α-cristobalite silicon(IV) oxide (P4_12_12, tetragonal), (001) face, slab thickness = 7.0 Å
functional: PBEsol
ionisation energy: 8.08 eV
expt.: SiO2 (amorphous): ionisation energy = 9.4 eV

Ta2MoCo (Fm-3m, cubic), (110) face, slab thickness = 4.4 Å
functional: PET-OMat-S (machine-learned potential)
surface energy γ: 2.25 J m⁻²

ordered Ge0.25Si1.75C (P3m1, trigonal), neutral silicon vacancy defect (site 3 of 7), supercell size: 36 atoms
functional: GFN1-xTB (tight binding)
electronic DOS in a window of about ±0.4 eV centered on the Fermi energy: 0.096 states/eV per atom

FeSi-type ruthenium monosilicide (P2_13, cubic)
functional: HSE06
remark: doubtful: the step to a band edge, which was taken from another method's bands, may not hold here
calculated band gap: 0.67 eV
expt.: band gap = 0.26 eV (electrical transport)

fcc elemental ruthenium, neutral vacancy, relative to the pure elements, supercell of 27 atoms
functional: SevenNet-0 (machine-learned potential)
defect formation enthalpy ΔH_f: 1.95 eV

rock-salt SrS (Fm-3m), I substituting for S, 1 in 16
functional: PBEsol
calculated largest eigenvalue gap in the neighborhood of the Fermi level: 2.251 eV
calculated energy of the lowest unoccupied state relative to the highest occupied state: 0.000 eV
expt.: undoped SrS (face-centred cubic, Fm-3m): band gap = 4.3 eV

calcite-type strontium carbonate
functional: HSE06@PBE
calculated largest eigenvalue gap in the neighborhood of the Fermi level: 6.577 eV
calculated energy of the lowest unoccupied state relative to the highest occupied state: 6.577 eV

Zn2Sn3O8 (P6_3mc, hexagonal), neutral zinc vacancy defect (4-fold site), supercell size: 26 atoms
functional: RPBE
calculated largest eigenvalue gap in the neighborhood of the Fermi level: 1.650 eV
calculated energy of the lowest unoccupied state relative to the highest occupied state: 0.073 eV